DFT results

antifluorite Mg₂Ge (Fm-3m, no. 225) was studied in r2SCAN+D4, where its calculated direct band gap equals 1.73 eV. Experiment gives it a smallest direct gap of 1.64 eV (antifluorite, E0 transition at k = 0, tentative assignment, electroreflectance).
Within r2SCAN+D4, chalcopyrite CuGaSe₂ is found to have a C33 of 99.4 GPa, a C44 of 44.5 GPa and a C66 of 45.0 GPa.
Within revPBE+D3, In4Se3 (Pnnm) is found to have a longitudinal sound speed c_l of 3.13 km/s, a shear-wave speed of 1.75 km/s and a Debye temperature of 190 K. When it is measured, the longitudinal speed of sound is 3.15 km/s (polycrystal, ultrasonic measurement), the transverse speed of sound is 1.81 km/s (polycrystal, ultrasonic measurement) and the Debye temperature is 198 K (from elastic constants, ultrasonic pulse-echo).
pyrite-type ZnS₂ was studied in r2SCAN+D3, where its unit cell dimension a equals 5.912 Å. Measurements on ZnS2 (Pa-3) find a = 5.954 Å.
Co₄Nb₂O₉ (P-3c1, no. 165) was studied in RPBE, where its heat of formation equals -1.44 eV/atom.
Within PBE0, orthorhombic Fe₇C₃ (Pnma, no. 62) (remark: it relaxed far from the starting structure) is found to have a volume of 9.9 A^3/atom. In experiments on it, the volume is 9.31 Å³/atom (diffraction).
α-TiAu was studied in HSE06+D3, where its unit cell dimension a equals 3.233 Å and its lattice parameter c equals 6.063 Å. Experimentally, it has a = 3.335, c = 6.028 Å.
Within revPBE+D3, cubic NaClO₃ (remark: of the electrons alone, at long wavelengths) is found to have a refraction index of 1.53 and a birefringence Δn of 0.000. In the lab, NaClO3 (P213) shows a refractive index of 1.515.
tetragonal Ta₅Si₃ was studied in rVV10, where its unit cell dimension a equals 6.579 Å and its lattice parameter c equals 11.990 Å. Experiment gives it a = 6.516, c = 11.873 Å (experimental value quoted from Jiang and Junru 1988).
Within r2SCAN+rVV10, CoP₃ (Im-3, no. 204) is found to have a bulk modulus K of 162 GPa. Experimentally, it has a bulk modulus of 152 GPa (skutterudite).
Within BEEF-vdW, CeTe3 (Cmcm) (remark: in its own antiferromagnetic order) is found to have a total magnetic moment per atom of 0.00 μB per atom.
Within r2SCAN+rVV10, corrected for spin-orbit coupling, OsO4 (C2/c) is found to have a heat of formation of -1.02 eV/atom. Measurements on it find a formation enthalpy of -394.1 kJ/mol (yellow, 298 K).
LuFe₂O₄ (R-3m, no. 166) was studied in optB86b-vdW, where its volume equals 12.0 A^3/atom. In experiments on LuFe2O4 (R-3m), the volume is 12.34 Å³/atom (diffraction).
Ba₄Ru₃O₁₀ (Cmce, no. 64) was studied in HSE06, where its spin moment per Ru atom equals 1.23 Bohr magnetons. When it is measured, the ordered moment is 1 μB (for Ru, neutron powder diffraction).
Within HSE06 with spin-orbit coupling, wurtzite ZnS (P63mc) (on the r2SCAN structure) is found to have a calculated direct band gap of 3.42 eV. As measured, ZnS (P63mc) has a band gap of 3.91 eV (2H, 2 K, gap at Gamma).
phenakite-type Li₂BeF₄ was studied in r2SCAN+D4, where its unit cell dimension a equals 13.222 Å and its lattice parameter c equals 8.839 Å. Experiment gives Li2BeF4 (R-3) a = 13.281, c = 8.888 Å (X-ray diffraction).